Computed values

[r2SCAN+SOC] Sc2Ge2Se5 (Cm), (010) facet, film 10.9 angstroms in thickness (remark: doubtful: it includes the strain energy of another functional's geometry): surface energy γ = 0.22 J m⁻²
[DFT (r2SCAN)] D022 VPt3: lattice constant a = 3.862 Å, lattice parameter c = 7.903 Å [lab value: a = 3.861, c = 7.824 Å (diffraction)]
[DFT (PBEsol)] KTiF2Cl2 (P4/mmm), neutral K interstitial, 24-atom cell: DOS within ~0.4 eV of EF = 0.389 states/eV per atom, spin polarisation of the electronic states near the Fermi level = 97.92 %, net spin magnetisation per cell = 5 μB, highest spin moment of any atom = 0.904 μB
[MS-PBEl] Sc6SiSe5, (010) film, about 12 Å thick ({110} on the underlying cubic axes), with Fe for the outermost Sc: work function = 4.71 eV
[MACE-MPA-0 (machine-learned potential)] KAgF6 (R-3m), Au dopant on an Ag site (Au(Ag)), sublattice concentration 1/4: substitutional energy = -1.30 eV
[r2SCAN+D3(BJ)] CaMg5Y4 (P4/mmm), neutral Y-on-Mg antisite (Y(Mg)) (site 1 of 3), pure-element reservoirs, 40-atom supercell (remark: doubtful: it includes the strain energy of another functional's geometry): defect formation energy = 0.88 eV
[DFT (PBEsol)] ScRhGaAl4 (P4/mmm), Cd dopant on an Al site (Cd(Al)), sublattice concentration 1/16: substitutional energy = 0.73 eV
[DFT (LDA)] Y3NpSb4 (Pm-3m) (remark: doubtful: it includes the strain energy of another functional's geometry): energy relative to the composition-weighted average of NpSb and YSb in their Fm-3m forms = 12.75 meV/atom
[DFT (r2SCAN)] FeW7B4 (Imma), middle pair: DOS within ~0.4 eV of EF = 0.462 states/eV per atom, spin polarisation of the electronic states near the Fermi level = -9.60 %, net spin magnetisation per cell = 4.599 μB, highest spin moment of any atom = 2.470 μB
[HSE06+D3(BJ)] Nb2Pt2S7Br (P3m1), middle pair (remark: doubtful: the average over energy may be far from the value at the Fermi level itself, and can even change the other way): DOS within ~0.4 eV of EF = 0.294 states/eV per atom
[PET-OMAD-S (machine-learned potential)] Ba6Sr8Ca (R-3): E_form = 0.04 eV/atom
[DFT (r2SCAN)] BaAuZnGa2 (I-4m2): lattice constant a = 4.622 Å, lattice parameter c = 10.53 Å, crystallographic density Dx = 7.959 g/cm3, average distance from each atom to its closest neighbor = 2.818 Å, minimum distance between any two atoms = 2.647 Å
[WC] CoNiInSb (P21), (100) facet, film 4.9 angstroms in thickness: magnetic moment per atom = 0.39 μB per atom
[MACE-MPA-0 (machine-learned potential)] NbMo6 (R-3): E_form = -0.05 eV/atom
[DFT (r2SCAN)] La2PdAu3Ge4 (P-4m2), Ga substituting for Ge (site 2 of 3), 1 in 16 (remark: doubtful): substitutional energy = -0.52 eV
[DFT (PBEsol)] CaCu2Ga3 (P6/mmm), Pd dopant on a Cu site (Pd(Cu)), sublattice concentration 1/12: substitutional energy = -1.03 eV
[WC] L12 ScAl3: DOS within ~0.4 eV of EF = 0.328 states/eV per atom
[r2SCAN+rVV10] Cs2TiBr5I (I4mm), neutral Ti vacancy defect (v(Ti)), pure-element reservoirs, 36-atom supercell: defect formation energy = 6.94 eV
[DFT (PBEsol)] In2Ag12AlGa (I4/mmm): E_form = -0.06 eV/atom
[mBEEF] AuAsTe (Cm) (remark: doubtful: it includes the strain energy of another functional's geometry): E_form = -0.10 eV/atom
[DFT (r2SCAN)] La6IrTe2 (P31m), neutral La interstitial, 27-atom cell: greatest distance moved by any host atom = 1.059 Å
[DFT (r2SCAN)] CrIr2Ru3 (Amm2): E_form = -0.04 eV/atom
[DFT (r2SCAN)] BaI2O6 (C2/c), (110) facet, film 12.3 angstroms in thickness: conduction band minimum below the vacuum level = 2.46 eV
[DFT (PBEsol)] Li2SrGeS4 (I-42m), (100) surface, 9.8 Å film: conduction band minimum below the vacuum level = 4.06 eV
[DFT (r2SCAN)] NiCu2Zn3 (P4/mmm), (110) facet, film 7.6 angstroms in thickness: average distance from each atom to its closest neighbor = 2.486 Å, height difference between the highest and lowest nuclei in the film = 5.735 Å, minimum distance between any two atoms = 2.405 Å
[MACE-MPA-0 (machine-learned potential)] BaNiGe (Cmce) (remark: without LO-TO splitting): highest optical phonon frequency at Γ = 295 cm⁻¹
[r2SCAN+SOC] MoN (P3m1), Re substituting for Mo, 1 in 18: substitutional energy = 2.06 eV
[DFT (r2SCAN)] Cs2PdTe2 (Immm), (010) facet, film 12.3 angstroms in thickness: surface energy γ = 0.36 J m⁻²
[DFT (r2SCAN)] Ta5Nb3C2N2 (P3m1), neutral C vacancy defect (v(C)) (site 2 of 2), 48-atom host supercell: mean outward NN displacement Δr around the defect = 0.025 Å, greatest distance moved by any host atom = 0.030 Å
[hybrid DFT (HSE06)] TiW3 (R-3m), (0001) surface, 4.6 Å film: DOS within ~0.2 eV of EF = 1.024 states/eV per atom
[HSEsol] V3Se4 (C2/m), (010) facet, film 8.3 angstroms in thickness (remark: not the ground state): computed electronic band gap = 0.00 eV
[DFT (PBEsol)] BaSr2Ti3O9 (P-3m1), neutral O vacancy defect (v(O)) (site 2 of 2), pure-element reservoirs, 30-atom supercell (remark: doubtful): defect formation energy = 5.32 eV